Computed values

* Cu1 Ni4 O5 in Cmcm: r2SCAN+rVV10 ΔEf -1.11 eV per atom
* Si2 Th3 in P4/mbm: r2SCAN meta-GGA cell volume per atom 25.7 Å³ per atom [expt.: volume 25.50 Å³/atom (diffraction)]
* TlCu2TiF9 in Cmm2: r2SCAN meta-GGA cell volume per atom 14.8 Å³ per atom
* Nb2AlC MAX phase in P6_3/mmc: r2SCAN+rVV10 ρ_calc 6.45 g/cm^3, formation energy with respect to competing phases 3 meV per atom, E_coh 6.85 eV per atom, density of states at the Fermi level 0.38 per eV per atom [expt.: density 6.34 g/cm³ (polycrystal)]